Calculated properties

r2SCAN+SOC predicts that HfO4Sn in P-4m2 has a minimum optical phonon frequency ω_min at the Γ point (imaginary modes negative) of -34.33 cm⁻¹.

HSE06 hybrid DFT gives BiSi2NbO8 in I-4m2 (+2.25% uniaxial strain along [001], other dimensions held) a calculated smallest valence-to-conduction band gap at the same k-point of 1.993 eV.

DFT-LDA predicts that rock salt hafnium(III) nitride (lattice fixed to that of ScN) has a c44 of 131.1 GPa, a Poisson's ratio ν_H in the Hill approximation of 0.266, a longitudinal acoustic velocity (polycrystalline average) of 6.330 km s⁻¹, a polycrystalline transverse sound velocity of 3.577 km s⁻¹ and a Debye temperature from elastic constants of 534.2 K. When unstrained HfN (B1, Fm-3m) is measured, the Debye temperature is 421 K (calorimetric, computed per mole of metal atoms, not per mole of all atoms, low-temperature specific heat). When unstrained HfN (cubic, Fm-3m) is measured, the Poisson's ratio is 0.25. When unstrained HfN (rock salt, Fm-3m) is measured, the C44 is 150 GPa.

PBE+U predicts that F9GaMnSr2 in P21 has a ΔE_f of -3.54 eV atom⁻¹.

DFT (PBE) predicts that As4Ba3Cd2 in C2/m (-1% biaxial strain parallel to (100)) has an E_strain of 1.747 meV atom⁻¹ and an average of the two in-plane principal stresses (tension taken as positive) of -0.893 GPa.

MACE-MPA-0 (machine-learned potential) gives BiNbSe4 in Cmmm a minimum optical phonon frequency ω_min at the Γ point (imaginary modes negative) of -77.14 cm⁻¹.

SevenNet-0 (machine-learned potential) gives LaH2F in P6/mmm (+0.8% uniaxial strain along [11-20]) (remark: without LO-TO splitting) a highest optical phonon frequency at Γ of 1180 cm⁻¹.

GFN1-xTB (tight binding) gives S8SnTiW2 in P-6m2 (remark: doubtful: it relaxed to a cell whose proportions differ from the given one's by over 8%) a volume of 16.8 Å³ per atom.

DFT (PBE) gives HfSb2SrTe2 in P4mm a minimum optical phonon frequency ω_min at the Γ point (imaginary modes negative) of 47.74 cm⁻¹.

LAK gives CMn3Sn in Pm-3m ((001) in-plane biaxial strain of +2%, no out-of-plane cell relaxation) a density of states N(E) averaged over approximately E_F ± 0.2 eV of 0.560 states/eV per atom, a spin polarization P close to the Fermi level of -42.13 % and a largest on-site spin moment of 3.183 μB. Experimentally, unstrained CMn3Sn (cubic antiperovskite, Pm-3m) has an ordered moment of 2.3 μB (for Mn, 6 K, neutron powder diffraction).

DFT (PBE) gives ordered Hf0.5Zr0.5NiAl in P-62m (remark: doubtful: it includes the strain energy of another functional's geometry) a ΔE_f of -0.65 eV atom⁻¹.

GW (G0W0@PBE) gives InBN2 in R3m a calculated smallest valence-to-conduction band gap at the same k-point of 1.628 eV.

MS2 predicts that a 2D sheet of boron nitride (BN) (under an in-plane biaxial strain of +1.5%) has an IP of 5.95 eV.

DFT (PBEsol) predicts that BaPt4Zr in F-43m has a ΔE_f of -0.54 eV atom⁻¹.

DFT (PBEsol) predicts that ordered PbTi0.5Hf0.5O3 in Amm2 has a direction-averaged hole mass m_h (harmonic mean) of 0.532 m_e.

PET-OMat-S (machine-learned potential) predicts that MgBiVO5 in P21/c (+0.8% biaxial strain in the (001) plane) has an E_strain of 0.733 meV atom⁻¹ and an average of the two in-plane principal stresses (tension taken as positive) of 0.998 GPa.

HSE06 hybrid DFT gives GeO4Ti in Pmmm (under uniaxial strain of +2% in the [100] direction) a calculated smallest valence-to-conduction band gap at the same k-point of 2.847 eV.

DFT-LDA predicts that molybdenum mononitride (MoN) in P-62m (lattice fixed to that of TaN) has a density of states N(E) averaged over approximately E_F ± 0.2 eV of 0.937 states/eV per atom.

PW91 predicts that IrRu in P4/mmm (on the lattice of IrMn) has a density of states N(E) averaged over approximately E_F ± 0.4 eV of 0.903 states/eV per atom.

MACE-MPA-0 (machine-learned potential) predicts that LiO6SbZr2 in P4/mmm has a minimum optical phonon frequency ω_min at the Γ point (imaginary modes negative) of -252.3 cm⁻¹.

DFT (PBE) gives CGa2MnTa3 in Fd-3m a largest on-site spin moment of 2.150 μB.

PET-OMat-S (machine-learned potential) predicts that ordered Al0.2Sc0.8N in R-3m has a B_0 of 199 GPa.

DFT (PBE) gives BiFeLa2O6 in R-3 (under uniaxial strain of +1.6% in the [1-100] direction) a largest on-site spin moment of 4.122 μB.

DFT (PBE) predicts that simple cubic elemental antimony has a B_0 of 54 GPa. When Sb (R-3m) is measured, the bulk modulus is 42 GPa (298 K).

DFT (PBEsol) predicts that Mg2ZnO3 in P-3m1 (-0.8% uniaxial strain along [0001]) has an ε(0) of 14.2.

PET-OMat-S (machine-learned potential) gives Fe2IP in R-3m a volume of 16.3 Å³ per atom.

r2SCAN meta-GGA gives copper dichloride (CuCl2) in P4/mmm (remark: doubtful) a density of states N(E) averaged over approximately E_F ± 0.2 eV of 0.475 states/eV per atom.

DFT (PBEsol) gives MnNbSi2 in P21 (under uniaxial strain of -0.8% in the [010] direction) a longest Mn–neighbour distance in the first coordination sphere of 2.282 Å and a mean strain normal to the load axis of 0.241 %.

r2SCAN meta-GGA predicts that cotunnite hafnium dioxide (-1.5% biaxial strain parallel to (100)) has a longest O–neighbour distance in the first coordination sphere of 2.286 Å and a strain perpendicular to the (100) plane of 1.157 %.

PBE0@PBE gives Y2O3 in R-3c (-0.8% biaxial strain in the (11-20) plane) a calculated smallest valence-to-conduction band gap at the same k-point of 6.945 eV. When unstrained Y2O3 (Ia-3) is measured, the band gap is 5.6 eV (approximate).

DFT (PBE) predicts that LiI in Fm-3m (at 2 GPa) (remark: doubtful) has an ε(0) of 12.8. In the lab, LiI (Fm-3m) at ambient pressure shows a static permittivity of 16.85.

DFT (PBE) gives Cd2MgSe3 in Imm2 a direction-averaged hole mass m_h (harmonic mean) of 0.319 m_e.